First-principles data

PBE+D3(BJ) predicts that MgO₂Zn (space group P3m1, No. 156) (biaxial ε_∥ = +3%, (0001) plane) has a theoretical lowest direct bandgap of 1.769 eV. Measurements on MgO2Zn (alloy, P63mc) find a band gap of 4.5 eV (film).
GGA-PBEsol predicts that a sheet of Pt2SSe3 (remark: doubtful) has an ionization energy of 5.95 eV.
GGA-PBEsol predicts that tantalum pentoxide (Ta₂O₅) (space group Pbam, No. 55) (remark: without LO-TO splitting) has a highest-frequency Γ mode without LO–TO splitting of 1011 cm^-1.
GFN1-xTB (tight binding) predicts that CGe₄Si₅ (space group Imm2, No. 44) (biaxial ε_∥ = +1%, (001) plane) has a total energy per atom referenced to zero strain of 1.658 meV per atom and a mean in-plane normal stress in the tension-positive convention of 1.298 GPa.
GGA-PBEsol gives HfNb2Mo3N6 (space group P-6m2) (P-6m2 order with 0% unlike pairs) a V/N of 10.3 Å³ per atom.
GGA-PBE gives L21 Co₂GeNi a magnetic moment per atom of 0.60 μ_B/atom.
GGA-PBE gives GaInN₂ (space group R3̄m, No. 166) a theoretical bandgap of 0.60 eV. In the lab, In0.5Ga0.5N (alloy, wurtzite, P63mc) shows a band gap of 1.75 eV (film, 295 K, optical absorption).
GGA-PBEsol predicts that CoNiAl2 (space group P2/m) has an E_f of -0.32 eV atom⁻¹.
SevenNet-0 (machine-learned potential) predicts that NaNbO2 (space group P63/mmc) has a V/N of 11.3 Å³ per atom. When NaNbO2 (P63/mmc) is measured, the volume is 11.01 Å³/atom (diffraction).
GGA-PBE predicts that As₂CCa₃Ti (space group P6̄m2, No. 187) (remark: not the ground state) has a N(E) within ~0.2 eV of E_F of 0.565 states/eV per atom, an electron spin polarization in an energy window around E_F of 11.20 % and a maximum spin magnetic moment on a single atom of 0.571 μ_B.
PET-OMat-S (machine-learned potential) predicts that FeMnNi₉Pt (space group Amm2, No. 38) has a V/N of 11.5 Å³ per atom.
PBE+D3(BJ) gives AgBr₄Sc (space group R3̄m, No. 166) a N(E) within ~0.2 eV of E_F of 0.996 states/eV per atom.
PBE0 predicts that cubic rubidium sulfide has a theoretical lowest direct bandgap of 4.246 eV.
GGA-PBE gives CGe₂ (space group P3m1, No. 156) a V/N of 15.1 Å³ per atom.
GGA-PBE gives AsGaInP (space group Pmm2, No. 25) an E_f of -0.28 eV atom⁻¹.
DFT-LDA gives AuSn3 (space group I4/mmm) a N(E) within ~0.2 eV of E_F of 0.458 states/eV per atom.